First-principles data

In the lab, Pb3O4 (P42/mbc) shows a formation enthalpy of -718.4 kJ/mol, or -1.064 eV/atom (298.15 K). According to r2SCAN meta-GGA, minium (lead tetroxide) has an E_form of -1.2 eV/atom.
As measured, LaCuOTe (P4/nmm) has a = 4.181, c = 9.344 Å. According to rVV10, lanthanum copper oxytelluride (space group P4/nmm) has a length of lattice vector a of 4.218 Å and a c of 9.488 Å.
Measurements on VAl3 (I4/mmm) find a = 3.78, c = 8.33 Å (D0_22). At the revPBE+D3 level, D022 vanadium trialuminide shows a length of lattice vector a of 3.694 Å and a c of 8.131 Å.
At the B3LYP level, K2Mo3O10 (space group C2/c) shows a computed lowest direct bandgap of 5.25 eV.
As measured, KMgF3 (Pm-3m) has a static permittivity of 5.39 (single crystal, infrared reflectivity at room temperature). According to r2SCAN+D4, cubic perovskite potassium trifluoromagnesate has a static relative permittivity of 6.
Measurements on DyNiSb (F-43m) find a = 6.298 Å (powder). According to vdW-DF3-opt2, DyNiSb (space group F-43m) has a length of lattice vector a of 6.299 Å.
When CuSe2Tl (I-42d) is measured, a = 5.844, c = 11.65 Å (chalcopyrite, 298 K, low-temperature form). At the OFR2 level, chalcopyrite CuSe2Tl shows a length of lattice vector a of 5.847 Å and a c of 11.760 Å.
In the lab, KI (Fm-3m) shows a longitudinal speed of sound of 2.54 km/s (rock salt, single crystal, 298 K, Hill average of single-crystal constants, ultrasonic pulse), a transverse speed of sound of 1.382 km/s (rock salt, single crystal, 295 K, Hill average of single-crystal constants, ultrasonic pulse) and a Debye temperature of 132 K (rocksalt, calorimetric, low-temperature limit). According to r2SCAN meta-GGA, NaCl-type potassium iodide has a P-wave velocity of 2.62 km s⁻¹, a transverse sound velocity of 1.47 km s⁻¹ and a Debye temperature (ΘD) of 132 K.
As measured, NiTe2 (P-3m1) has a = 3.869, c = 5.308 Å (melonite, cadmium iodide type). According to DFT-LDA, 1T-NiTe2 (space group P-3m1) has a length of lattice vector a of 3.799 Å and a c of 5.106 Å.
Measurements on InF3 (R-3c) find a band gap of 8.2 eV. According to r2SCAN0, indium trifluoride (space group R-3c) has a computed lowest direct bandgap of 7.82 eV.
Experiment gives Ga2Ru (Fddd) a formation enthalpy of -123 kJ/mol (powder, high-temperature direct synthesis calorimetry). According to DFT-LDA, Ga2Ru (space group Fddd) has an E_form of -0.4 eV/atom.
In experiments on Tl3AsSe3 (R3m), the C11 is 33.9 GPa (acoustic velocity). At the optB88-vdW level, thallium arsenic selenide (space group R3m) shows an isotropic shear modulus of 6.41 GPa, a polycrystalline elastic modulus E of 17.5 GPa, a Poisson's ratio (polycrystalline average) of 0.365, a stiffness matrix element C11 of 29.4 GPa, a stiffness matrix element C12 of 16.0 GPa and a stiffness matrix element C13 of 18.5 GPa.
When MnI2 (P-3m1) is measured, the band gap is 4.4 eV (film, 1 layer, scanning tunnelling microscopy and spectroscopy). According to HSE06+D3, CdI2-type manganese diiodide (remark: D3 may have made this false) has a computed lowest direct bandgap of 3.63 eV.
According to r2SCAN0, Nd3Te4 (space group I-43d) (remark: 4f levels left out) has a computed band gap Eg of 0.0 eV.
At the r2SCAN meta-GGA level, Ba2TbNbO6 (space group I4/m) shows a high-frequency dielectric constant ε∞ of 4.47.
According to r2SCAN meta-GGA, caesium manganese bromide (space group P63/mmc) has an E_form of -1.6 eV/atom.
As measured, ErVO4 (I41/amd) has a C33 of 313 GPa (Brillouin scattering), a C44 of 50.1 GPa (Brillouin scattering) and a C66 of 17.7 GPa (Brillouin scattering). At the MS2 level, zircon-type erbium vanadate shows a stiffness matrix element C33 of 323 GPa, a stiffness matrix element C44 of 47.7 GPa and a stiffness matrix element C66 of 20.9 GPa.
Experiment gives BaSi2O5 (Pnma) a refractive index of 1.617 (sanbornite (β, orthorhombic), at 589 nm, single value for biaxial crystal). According to HSEsol, low-barium disilicate (remark: of the electrons alone, at long wavelengths) has a refractive index of 1.61 and a birefringence of 0.0270.
Experimentally, MgCO3 (R-3c) has a bulk modulus of 112 GPa (calcite type, acoustic measurement). At the r2SCAN0, Reuss's bound, as under hydrostatic pressure level, magnesite (magnesium carbonate) shows a bulk modulus K of 119 GPa.
At the revTPSS level, sperrylite (platinum diarsenide) shows a stiffness matrix element C33 of 313 GPa, a stiffness matrix element C44 of 72.8 GPa and a stiffness matrix element C66 of 72.8 GPa.
According to QSGW, cubic strontium difluoride (space group Fm-3m) (structure from r2SCAN relaxation) has a computed lowest direct bandgap of 13.51 eV.
According to HSE06 hybrid DFT, Heusler Cu2InMn has a spin magnetic moment μS on the manganese atom of 4.35 μ_B.
At the r2SCAN meta-GGA level, thallium titanyl phosphate (space group Pna21) shows an E_form of -2.6 eV/atom.
When Yb2Ti2O7 (Fd-3m) is measured, the bulk modulus is 219 GPa (high-pressure X-ray diffraction). At the r2SCANh level, ytterbium dititanate (space group Fd-3m) shows a bulk modulus K of 214 GPa.
According to G0W0 from HSE06, double perovskite barium magnesium tungstate (structure from r2SCAN relaxation) has a computed lowest direct bandgap of 5.13 eV.
In experiments on BiCu3S3 (P212121), the highest zone-centre phonon is 331 cm⁻¹ (film, Raman). According to r2SCAN, harmonic, BiCu3S3 (space group P212121) (remark: without LO-TO splitting) has a highest-frequency Γ mode without LO–TO splitting of 346 cm-1.
At the r2SCAN+rVV10 level, cadmium silicon diphosphide (space group I-42d) shows a cohesive energy of 3.59 eV/atom.
According to r2SCAN0, AlOCl (space group Pmmn) has a computed band gap Eg of 8.7 eV.
According to DFT-LDA, uranium tetraboride (space group P4/mbm) has a net magnetic moment μ of 0.0 μ_B/atom.
According to r2SCAN, Reuss's bound at 300 K, CrAs (space group Pnma) has a bulk modulus K of 98 GPa.
In experiments on SnSe (Fm-3m), the volume is 27.27 Å³/atom (diffraction). According to DFT-LDA, α-tin(II) selenide has an atomic volume of 25 Å³ per atom.
In experiments on BeCl2 (Ibam), the formation enthalpy is -490.8 kJ/mol, or -1.696 eV/atom (orthorhombic, 298 K). At the B3LYP level, α-beryllium dichloride (space group Ibam) (remark: it relaxed far from the starting structure) shows an E_form of -1.7 eV/atom.